Simulation summary

Within r2SCAN, Cr5 Mg1 Se7 Te1 in R3m is found to have a spin polarisation near the Fermi level of 98.93 %, a largest spin moment on one atom of 3.803 μB and an energy of mixing from MgCr5Te8 and MgCr5Se8 in the F-43m structure of 15.47 meV/atom.
Within HSE06, RhCu5 in Cmmm is found to have a theoretical band gap of 0.00 eV.
Ba2 Mg1 Mo1 O6 in Fm-3m was studied in PET-MAD-S 1.6 (machine-learned potential), where its bulk modulus equals 128 GPa.
Within PBEsol, neutral interstitial fluorine (F<sub>i</sub>) in Cu1 F6 Fr2 in Fm-3m (36-atom cell, chemical potentials of the pure elements) (remark: doubtful: the cells may differ in a second way, such as a distortion that only some of them made, so their differences needn't come from the stated change) is found to have a defect formation energy of 0.43 eV.
Within PBEsol, Mo4 Ni1 Pt2 Ru1 in Amm2 is found to have a volume of 14.3 Å³ per atom.
Within HSE06, La2 Ni3 Si2 in C2/m (remark: doubtful: it includes the strain energy of another functional's geometry) is found to have an energy of formation of -0.63 eV per atom.
the Ca1 Ge1 Pt1(10-10) surface in P-62m (6.1-Å-thick slab) was studied in r2SCAN, where its density of states within about 0.2 eV of the Fermi level equals 0.419 states/eV per atom.
Neutral interstitial tellurium (Te<sub>i</sub>) in Hg1 In2 Te2 in P-1 (simulation box of 30 atoms) was studied in LDA (remark: doubtful: a label or description may not fit the structure that was computed), where its density of states within about 0.4 eV of the Fermi level equals 0.345 states/eV per atom.
the Cl4 Cu2 K1 Tl1(010) surface in I222 (7.4-Å-thick slab) was studied in r2SCAN (remark: doubtful: the cells may differ in a second way, such as a distortion that only some of them made, so their differences needn't come from the stated change), where its surface energy equals 0.17 J/m².
Within HSE06, the (110) surface of Rb2ReBr6 in Fm-3m (11.1 Å film) (remark: not the ground state) is found to have a largest spin moment on one atom of 2.268 μB.
Calcium on the barium site (CaBa) (10-fold site) in barium trisulfide in P2<sub>1</sub>2<sub>1</sub>2 (1-in-8 replacement) was studied in HSE06, where its theoretical widest gap near the Fermi level equals 2.111 eV and its theoretical gap between filled and empty levels equals 2.111 eV. Experimentally, BaS3 (P-421m) has a band gap of 2.51 eV (nanostructure, diffuse reflectance).
Within r2SCAN, Al1 Hg1 Sr2 Zn2 in P-6m2 is found to have a density of 5.569 g/cm³, a mean distance to the nearest neighbour of 2.928 Å, a lattice constant a of 4.645 Å, a lattice constant c of 8.513 Å, a mean distance from Zn to its 3 nearest neighbours of 2.682 Å and a mean distance from Hg to its 3 nearest neighbours of 2.682 Å.
Vanadium on the niobium site in Al4 La1 Nb2 in I4/mmm (1-in-8 replacement) was studied in HSE06, where its density of states within about 0.4 eV of the Fermi level equals 0.559 states/eV per atom.
Phosphorus on the zinc site (PZn) in zinc-blende ZnTe (1-in-16 replacement) was studied in PBEsol (remark: doubtful), where its net spin moment of the cell equals 0.996 μB and its largest spin moment on one atom equals 0.218 μB.
The (100) surface of SrGeOSe2 in P212121 (7.0 Å film) was studied in HSE06, where its electron affinity equals 2.75 eV.
Zirconium on the calcium site (ZrCa) in Ca1 Ni1 Ru1 Si2 in I-4m2 (1-in-5 replacement) was studied in r2SCAN, where its density of states within about 0.4 eV of the Fermi level equals 0.415 states/eV per atom.
Al1 Cr1 Se3 in Cmc2<sub>1</sub> was studied in rev-vdW-DF2, where its net moment equals 0.60 μB per atom.
Within PBEsol, molybdenum on the tungsten site (MoW) (next to 8 Al and 4 Co) in Al10 Co1 Cu1 W4 in P4/mmm (x_Mo = 12.5%) is found to have a density of states within about 0.4 eV of the Fermi level of 0.358 states/eV per atom, a spin polarisation near the Fermi level of -38.10 %, a net spin moment of the cell of 3.267 μB and a largest spin moment on one atom of 1.293 μB.
Hf5Zr3N8O4 in Imm2 was studied in HSE06, where its energy of mixing from Hf2N2O and Zr2N2O in the I4/mmm structure equals 0.530 meV/atom.
Within r2SCAN, the Ca3 Ge2 In3 Ir1(10-10) surface in P-62m (19.0-Å-thick slab) is found to have a mean distance to the nearest neighbour of 2.877 Å, a distance between the film's outermost nuclei of 17.84 Å and a shortest distance between two atoms of 2.774 Å.
the Mo1 Nb2 Ti4(001) surface in P-1 (12.1-Å-thick slab) was studied in r2SCAN, where its surface energy equals 2.27 J/m².
Within BLYP, silicon on the germanium site (SiGe) in Ge1 Ni1 Sr2 in R3m (1-in-7 replacement) is found to have a density of states within about 0.4 eV of the Fermi level of 0.790 states/eV per atom.
the Nb7 Ti1(100) surface in I4/mmm (6.9-Å-thick slab) was studied in HSEsol, where its work function equals 4.86 eV.
A neutral silicon-on-gallium antisite defect (SiGa) in Ga1 Si2 Ta5 in I4/mcm (simulation box of 32 atoms) was studied in PBEsol, where its density of states within about 0.4 eV of the Fermi level equals 0.301 states/eV per atom.